Computed values

Formula, Space group, System, Method, Remark, Result, measured
P2MoO8, Pnnm, -, DFT-PBE, -, mean electron mass 0.88 electron masses, -
CdAl2, P-3m1, -, DFT-PBEsol, -, theoretical band gap 0.0 eV, -
FeCo8Ni, "P3m1, trigonal", -, DFT-PBEsol, -, lattice constant a 2.452 Å; lattice constant c 20.00 Å; density 9.350 g/cm³; mean distance to the nearest neighbour 2.430 Å, -
In2ClBr, Amm2, on the lattice of Li2ClBr, DFT-PBEsol, -, mean distance to the nearest neighbour 2.747 Å; mean distance from the In site to its first shell of neighbours 2.763 Å, -
ScAl3N4, "P-43m, cubic", -, LAK, -, energy of formation -1.5 eV per atom, -
InGa3Se4, "P3m1, trigonal", biaxially strained by +2% in the (0001) plane, PET-OMat-S+D3(BJ) (machine-learned potential), -, "energy relative to the unstrained cell 6.312 meV/atom; mean in-plane stress, positive in tension 1.877 GPa", -
Pt3Pb2TeS, "R3m, rhombohedral", -, DFT-PBE, -, density 11.54 g/cm³; mean distance to the nearest neighbour 2.563 Å, -
ScInYGaN4, "P2/m, monoclinic", -0.8% uniaxial strain parallel to [100], DFT-PBEsol, -, "energy relative to the unstrained cell 0.768 meV/atom; uniaxial stress, positive in tension -2.333 GPa", -
Hf4S5SeTe2, "P3m1, trigonal", at the lattice parameters of Mo4S5SeTe2, rev-vdW-DF2, doubtful, density of states within about 0.4 eV of the Fermi level 0.545 states/eV per atom, -
Sr2HfTaO6, "P4/mmm, tetragonal", -, DFT-PBE, -, lattice constant a 4.098 Å; lattice constant c 8.223 Å; density 7.583 g/cm³; mean distance to the nearest neighbour 2.212 Å; shortest distance from O to its first shell of neighbours 2.025 Å; longest distance from O to its first shell of neighbours 2.087 Å, -
Zn2Al3, "C2/m, monoclinic", biaxially strained by -1% in the (100) plane, DFT-PBEsol, -, longest distance from Al to its first shell of neighbours 2.836 Å; strain normal to the (100) plane 1.168 %, -
wurtzite cadmium selenide, "P63mc, hexagonal", +1.5% uniaxial strain parallel to [0001], DFT-PBEsol, without LO-TO splitting, top optical phonon 182 cm⁻¹, -
HfWCN, "P3m1, trigonal", -, SevenNet-l3i5 (machine-learned potential), -, shear modulus (Hill average) 105.0 GPa; Young's modulus (Hill average) 283.3 GPa; elastic constant C11 458.4 GPa; elastic constant C12 234.1 GPa; elastic constant C13 258.2 GPa; elastic constant C33 403.9 GPa, -
PbSi3C3Sn, P3m1, -, r2SCAN+rVV10, -, lattice constant a 3.121 Å; lattice constant c 14.30 Å; density 6.141 g/cm³; mean distance to the nearest neighbour 2.052 Å; shortest distance from C to its first shell of neighbours 1.894 Å; longest distance from C to its first shell of neighbours 1.910 Å, -
TaNbV2O10, Pm, +1% biaxial strain in the (100) plane, GLLB-SC, doubtful, mean electron mass 1.78 electron masses, -
ScLa2InO6, R3, -, DFT-r2SCAN, -, volume 14 Å³ per atom, -
GeSiO4, "I-4m2, tetragonal", -, DFT-PBEsol, without LO-TO splitting, top optical phonon 863 cm⁻¹, -
monoclinic MnSb2S4, -, "+1.5% biaxial strain in (001), no Poisson relaxation", DFT-r2SCAN, -, largest spin moment on one atom 4.410 μB, -
Ge5C3, "P3m1, trigonal", -, DFT-r2SCAN, -, volume 16 Å³ per atom, -
Ca3SiO, "Imma, orthorhombic", biaxially strained by +2% in the (001) plane, HSE06@PBE, -, theoretical smallest direct gap 0.805 eV, "unstrained Ca3SiO (Imma): band gap = 0.87 eV (powder, diffuse reflectance)"
SiGe, "R-3m, rhombohedral", +0.5% uniaxial strain parallel to [0001], DFT-r2SCAN, -, hole mass (harmonic mean over directions) 0.164 m_e, -
Hf3Ni2Ge3, "Cmcm, orthorhombic", -, DFT-PBE, -, volume 16 Å³ per atom, -
CoZnOS, "P3m1, trigonal", biaxially strained by -1.2% in the (0001) plane, MACE-MPA-0 (machine-learned potential), -, "energy relative to the unstrained cell 1.594 meV/atom; mean in-plane stress, positive in tension -1.339 GPa", -
TaNbO5, "Pmm2, orthorhombic", "[010], [100] shear strain component = +3.6%", PBE0@PBE, -, theoretical smallest direct gap 5.249 eV, -